At the HSE06 level, Ba3Ca3Cr2N8 (space group P212121) shows a calculated least direct gap of 2.64 eV and a calculated band gap with spin-orbit coupling of 2.64 eV.

According to HSE06, cubic Cs2 I6 Po1 (space group Fm-3m) has a calculated least direct gap of 2.48 eV, a calculated band gap with spin-orbit coupling of 1.51 eV and a calculated least direct gap with spin-orbit coupling of 1.51 eV.

At the HSE06 level, monoclinic Cs1 O12 P3 Th2 (space group C2/c) shows a calculated least direct gap of 6.93 eV, a calculated band gap with spin-orbit coupling of 6.94 eV and a calculated least direct gap with spin-orbit coupling of 6.95 eV.

According to HSE06, monoclinic Cd1 K2 O6 Pt2 (space group C2/m) has a calculated least direct gap of 3.41 eV, a calculated band gap with spin-orbit coupling of 3.17 eV and a calculated least direct gap with spin-orbit coupling of 3.39 eV.

At the HSE06 level, monoclinic Li2 Mg1 Np1 S4 (space group P2/m) shows a calculated least direct gap of 2.57 eV.

According to HSE06, P4O7 (space group P21/c) has a calculated least direct gap of 5.28 eV and a calculated band gap with spin-orbit coupling of 5.15 eV.

According to r2SCAN+rVV10, orthorhombic Sn1 Te4 U1 (space group Cmc21) has a calculated least direct gap of 0.54 eV and a calculated band gap with spin-orbit coupling of 0.23 eV.

According to r2SCAN, cubic F6 K1 Rb2 Rh1 (space group Fm-3m) has a calculated least direct gap of 2.82 eV.

According to HSE06, monoclinic As1 Ge1 O4 Tl1 (space group P21/m) has a calculated least direct gap of 4.15 eV, a calculated band gap with spin-orbit coupling of 4.04 eV and a calculated least direct gap with spin-orbit coupling of 4.04 eV.

At the HSE06 level, C13H13NO3S (space group P21) shows a calculated least direct gap of 4.61 eV and a calculated band gap with spin-orbit coupling of 4.60 eV.

According to r2SCAN+rVV10, orthorhombic Ag1 Cd1 Rb1 S2 (space group Cmme) has a calculated least direct gap of 2.33 eV.

At the HSE06 level, monoclinic Rb2 S3 Si1 (space group C2/m) shows a calculated least direct gap of 4.00 eV and a calculated band gap with spin-orbit coupling of 3.91 eV.

According to HSE06, Mo2OF8 (space group C2/m) has a calculated least direct gap of 1.67 eV.

According to r2SCAN, monoclinic Ag1 Mo2 O8 Y1 (space group C2/m) has a calculated least direct gap of 2.57 eV.

According to GW (G₀W₀@r2SCAN), orthorhombic-I HfO2 (space group Pbca) has a calculated least direct gap of 6.60 eV, a quasiparticle weight at valence top of 0.78, a quasiparticle weight at conduction bottom of 0.83, a calculated band gap with spin-orbit coupling of 6.41 eV and a calculated least direct gap with spin-orbit coupling of 6.58 eV. In experiments on HfO2 (monoclinic, P21/c), the smallest direct gap is 5.61 eV (powder, 300 K, diffuse reflectance). In experiments on HfO2 (phase not stated), the band gap is 5.5 eV.

At the HSE06 level, monoclinic Ba2 Eu1 O6 Po1 (space group C2/m) shows a calculated least direct gap of 0.53 eV.